Computed values

With GGA-PBEsol, we obtain for tetragonal Sc2Fe9Ga in P4/mmm a ρ_calc of 7.259 g/cm3, a nearest-neighbor distance averaged over all atoms of 2.546 Å, an a-axis lattice constant of 3.622 Å, a c lattice constant of 11.55 Å and a mean Fe-site bond distance (CN = 12) of 2.617 Å. Calculations on Ba2CaCu2Tl2O8 in I4/mmm with PET-MAD-S 1.6 (machine-learned potential) yield a cell volume per atom of 14.7 Å³ per atom. In the lab, it shows a volume of 14.52 Å³/atom (diffraction).